Calculated properties

Cd$_5$CuO$_6$ (P31m)
functional: PBE+U
largest atomic spin magnetic moment: 0.762 μB

NiAs-type MnSe (P63/mmc)
functional: PBEsol
largest atomic spin magnetic moment: 3.799 μB

V$_3$NbO$_8$ (Cm), spins alternating (010) planes
functional: HSE06
largest atomic spin magnetic moment: 1.362 μB

FeCdC$_2$O$_6$ (R$\bar{3}$), on the lattice of CaCdC2O6
functional: mBJ
largest atomic spin magnetic moment: 3.780 μB

FeMnNa$_2$F$_7$ (Imma)
functional: PBE+U
largest atomic spin magnetic moment: 4.640 μB

TaMn$_3$Li$_2$O$_8$ (C2/m)
functional: PBE
largest atomic spin magnetic moment: 3.552 μB

HfNbTi2O8 (Cmmm)
functional: r²SCAN
remark: doubtful
largest atomic spin magnetic moment: 0.279 μB

tetragonal AlFeBi2O6 (P4/mmm, #123)
functional: SCAN
remark: doubtful
largest atomic spin magnetic moment: 3.966 μB

MoCrSi2 (P21), -2.4% biaxial strain in the (001) plane, other dimensions held
functional: revPBE
remark: doubtful
largest atomic spin magnetic moment: 0.001 μB

tolbachite (CuCl$_2$)
functional: PBE+D3(BJ)
largest atomic spin magnetic moment: 0.490 μB
total energy with respect to the R$\bar{3}$m structure: -47.77 meV per atom
experiment: ordered moment = 0.5 μB (monoclinic layered, for Cu, 2 K, neutron powder diffraction)

Ba2Eu3Ge7 (P-62m)
functional: PBE+U
largest atomic spin magnetic moment: 6.740 μB

CrInBr$_3$ (P2$_1$/c)
functional: HSE06
largest atomic spin magnetic moment: 3.727 μB

Al$_4$Ga$_2$Cr$_6$Zr (Immm)
functional: PBE
largest atomic spin magnetic moment: 0.060 μB

hexagonal Gd$_2$O$_3$
functional: LDA
largest atomic spin magnetic moment: 6.877 μB

KVF5 (Pmc21)
functional: r²SCAN
largest atomic spin magnetic moment: 0.960 μB

Fe$_2$H$_3$P$_3$O$_9$ (P6$_3$/m)
functional: r2SCAN+rVV10
remark: not the ground state
largest atomic spin magnetic moment: 3.928 μB